Within mBEEF, hexagonal YSi₂ (yttrium disilicide) [P6/mmm] (+1% uniaxial strain along [0001]) is found to have a mean density of states in a window of roughly ±0.2 eV centred on EF of 0.525 states/eV per atom, a Fermi velocity averaged over the Fermi surface of 7.338 10⁵ m/s, a total energy per atom referenced to zero strain of 0.438 meV atom⁻¹ and a uniaxial stress σ (positive in tension) of 0.953 GPa. Within HSE06+D3, triclinic C₂₈H₂₆Si₂ [P1̄] is found to have a volume of 11 Å³/atom. Experiment gives C28H26Si2 (P-1) a volume of 11.02 Å³/atom (296 K, diffraction). tetragonal Cu₂S₄Si [I4̄2m] was studied in MACE-MPA-0 (machine-learned potential) (remark: doubtful: it relaxed to a cell whose proportions differ from the given one's by over 8%), where its formation enthalpy equals -0.3 eV atom⁻¹. Within EAM (force field), tetragonal AgMgZr [P4/nmm] (remark: doubtful: it relaxed to a cell whose proportions differ from the given one's by over 8%; without LO-TO splitting) is found to have a maximum zone-center phonon frequency (no LO-TO splitting) of 255 1/cm. Within DFT (PBEsol), orthorhombic AgCl₅Mg₂ [Cmcm] (remark: doubtful) is found to have an orientationally averaged effective hole mass (harmonic average) of 8.869 m0. Nb3Te2 [I4/mmm] (-1.5% uniaxial strain along [110]) was studied in r2SCAN+D3(BJ), where its mean density of states in a window of roughly ±0.2 eV centred on EF equals 0.444 states/eV per atom, its total energy per atom referenced to zero strain equals 3.418 meV atom⁻¹ and its uniaxial stress σ (positive in tension) equals -3.197 GPa. monoclinic Bi₂FeO₆Ru [C2/m] was studied in DFT (PBEsol), where its lattice constant a equals 5.700 angstrom, its b lattice parameter equals 5.325 angstrom, its c-axis length equals 7.986 angstrom, its crystal density equals 9.192 g/cm3, its nearest-neighbor distance averaged over all atoms equals 2.012 angstrom and its lattice parameter β (conventional cell) equals 90.77 degrees. Within DFT (PBEsol), triclinic Cd₂Hg₂STe₃ [P1] (-2% uniaxial strain along [001]) (remark: doubtful: it relaxed to a cell whose proportions differ from the given one's by over 8%) is found to have a volume of 32 Å³/atom. Ca2AuO2Cl [R-3m] was studied in DFT (PBEsol), where its c33 equals 114.4 GPa, its c44 equals 16.98 GPa, its ν (Hill average) equals 0.346, its polycrystalline longitudinal sound velocity equals 4.307 km s⁻¹, its S-wave velocity of the polycrystalline material equals 2.092 km s⁻¹ and its Debye temperature from elastic constants equals 264.4 K. Within MACE-MPA-0 (machine-learned potential), trigonal AuCoNi₈Sn₂ [P3m1] is found to have a c11 of 256.4 GPa, a c12 of 142.2 GPa, a c13 of 105.7 GPa, a c33 of 269.2 GPa and a c44 of 22.06 GPa. Within DFT (PBEsol), GaAl5P6 [P31m] (+1% uniaxial strain along [11-20]) is found to have a lattice constant a of 6.680 angstrom, a c-axis length of 6.327 angstrom, a crystal density of 2.635 g/cm3, a nearest-neighbor distance averaged over all atoms of 2.366 angstrom, a minimum first-shell distance around Ga of 2.362 angstrom and a longest Ga–X distance (X = first-shell neighbor) of 2.369 angstrom. Ga3Al2PSb4 [R3m] (-3.6% uniaxial strain along [11-20], other dimensions held) was studied in r2SCAN meta-GGA, where its mean density of states in a window of roughly ±0.2 eV centred on EF equals 0.017 states/eV per atom, its total energy per atom referenced to zero strain equals 12.62 meV atom⁻¹ and its uniaxial stress σ (positive in tension) equals -4.206 GPa. orthorhombic Fe₂Ni₉Pt [Cmmm] (-1.5% uniaxial strain along [001]) was studied in DFT (PBEsol), where its longest Pt–X distance (X = first-shell neighbor) equals 2.568 angstrom and its mean ε_trans equals 0.588 %. Within BEEF-vdW, tetragonal CoPd₄ [I4/mmm] (spins parallel) is found to have a mean density of states in a window of roughly ±0.4 eV centred on EF of 1.278 states/eV per atom, a spin polarization near the Fermi level of -37.44 % and a max. atomic spin moment ms of 2.028 μB. B19 TiAu [Pmma] (at 7.5 GPa) was studied in PBEsol+DMFT, where its largest long-lived d-shell local moment in the paramagnetic state equals 0.440 μB, its largest instantaneous d-shell moment m_inst equals 1.713 μB and its QP mass enhancement equals 1.461. Within vdW-DF2, monoclinic GaIn₃Sb₄Se₄Te₈ [Pm] is found to have a formation enthalpy of -0.2 eV atom⁻¹. pyrochlore bismuth stannate [Fd3̄m] (-2% biaxial strain in the (110) plane) was studied in DFT (PBEsol), where its volume equals 13 Å³/atom. trigonal Ag₂Mg₂P₄Sr₃ [P3̄m1] was studied in r2SCAN meta-GGA, where its volume equals 23 Å³/atom. orthorhombic Al₃Zn₃Zr₂ [Pmmm] was studied in PET-MAD-S 1.6 (machine-learned potential), where its formation enthalpy equals -0.5 eV atom⁻¹. Within vdW-DF, rhombohedral Ga₃InSe₄ [R3m] is found to have a calculated Eg of 0.7 eV. Within vdW-DF-cx, CaSnBr4 [C2/m] is found to have a volume of 33 Å³/atom. tetragonal Al₄CuIr₃ [I4/mmm] (I4/mmm order with 50% unlike pairs) was studied in SevenNet-0 (machine-learned potential), where its formation enthalpy equals -0.8 eV atom⁻¹. marcasite iron disulfide (+2.4% uniaxial strain along [010]) was studied in DFT (PBEsol), where its calculated min. direct gap equals 1.187 eV. Within DFT (PBEsol), Sn4Si7C [Pm] (-1% biaxial strain in the (010) plane) is found to have a mean density of states in a window of roughly ±0.4 eV centred on EF of 0.159 states/eV per atom, a total energy per atom referenced to zero strain of 2.027 meV atom⁻¹ and a mean in-plane stress (negative in compression) of -1.442 GPa. Within MS-B86bl, triclinic As₂Fe₂SeTe [P1̄] is found to have an electron band mass of 1.72 m0. Within DFT (PBEsol), Cr8InGa [P4/m] (+1.5% shear strain between [110] and [001]) is found to have a nearest-neighbor distance averaged over all atoms of 2.432 angstrom, a minimum first-shell distance around In of 2.662 angstrom and a longest In–X distance (X = first-shell neighbor) of 2.931 angstrom. Within MACE-MPA-0 (machine-learned potential), rhombohedral Ag₃As₂Na₃ [R3̄m] is found to have a formation enthalpy of -0.3 eV atom⁻¹. tetragonal Ga₂TiZn [P4/mmm] was studied in DFT (PBEsol), where its mean density of states in a window of roughly ±0.2 eV centred on EF equals 0.281 states/eV per atom, its Fermi velocity averaged over the Fermi surface equals 6.750 10⁵ m/s, its arithmetic mean of the Voigt and Reuss shear moduli equals 75.23 GPa, its isotropic Young's modulus in the Voigt–Reuss–Hill (VRH) scheme equals 186.0 GPa, its c11 equals 214.9 GPa and its c12 equals 66.93 GPa. tetragonal LuNiP₂ [P4/nmm] was studied in DFT (PBEsol), where its mean density of states in a window of roughly ±0.2 eV centred on EF equals 0.747 states/eV per atom. Within GAM, RuFeO3 [R3c] (remark: doubtful: the cell isn't fully relaxed) is found to have a volume of 11 Å³/atom. GaBPAs [Pmm2] was studied in DFT (PBEsol), where its Debye temperature from elastic constants equals 515.4 K. monoclinic Al₂BaO₆Zr [P2₁/c] (+2.4% biaxial strain in the (001) plane, other dimensions held) was studied in DFT (PBEsol), where its electron band mass equals 0.45 m0.